| Crystal | Symmetry | Theory | Volume [Å³/atom] | experiment |
|---|---|---|---|---|
| wolframite-type MgWO4 | P2/c | vdW-DF2 | 11.7 | volume = 11.00 Å³/atom (diffraction) |